Calculated properties

1. TlAgTe2 in I-4m2, tetragonal: SCAN lattice parameter a 3.505 angstrom, c-axis lattice parameter 18.820 angstrom [expt.: a = 3.92, c = 15.22 Å (298 K)]
2. CaF2 in Fm-3m: r2SCAN+D4 sound velocity, longitudinal 6.82 km/s, speed of sound (shear) 3.72 km/s, Debye temperature 517 K [expt.: longitudinal speed of sound 6.66 km/s (fluorite, polycrystal), transverse speed of sound 3.62 km/s (fluorite, isotropic polycrystal average), Debye temperature 470 K (fluorite)]
3. B4C in Cm, monoclinic: r2SCAN+D3 bulk modulus K 248 GPa [expt.: B4C (R-3m): bulk modulus 234.9 GPa (ceramic, 298 K, ultrasonic)]
4. chalcopyrite AgFeSe2 in I-42d: BLYP spin magnetic moment μS on the iron atom 3.15 Bohr magnetons
5. rock-salt SnTe in Fm-3m: B3LYP bulk modulus K 37 GPa [expt.: bulk modulus 42 GPa (NaCl type, mean cation polyhedral modulus, equals crystal's by symmetry)]
6. RbBi2 in Fd-3m: r2SCAN+D4 E_f -0.34 eV per atom
7. Ba2NiWO6 in Fm-3m: HSE06+D3 Debye temperature 461 K
8. BeAl6O10 in P21/c: r2SCAN0 calculated Eg 8.97 eV
9. ZnMn2O4 in I41/amd, tetragonal: r2SCAN+D3 (remark: with HSE06's ε∞) maximum phonon frequency at Γ with the non-analytical term correction 741 cm⁻¹
10. HoIr in Pm-3m, cubic: BLYP lattice parameter a 3.464 angstrom [expt.: a = 3.383 Å (CsCl type)]
11. wurtzite-stannite Cu2CdGeS4 in Pmn21: r²SCAN E_coh 3.59 eV per atom
12. CaV2O6 in C2/m: PBE0 (remark: it relaxed far from the starting structure) lattice parameter a 10.699 angstrom, lattice parameter b 3.632 angstrom, c-axis lattice parameter 7.137 angstrom, crystallographic angle β 100.93 ° [expt.: a = 10.063, b = 3.674, c = 7.04 Å (powder, synchrotron X-ray diffraction, on the paper's own axes)]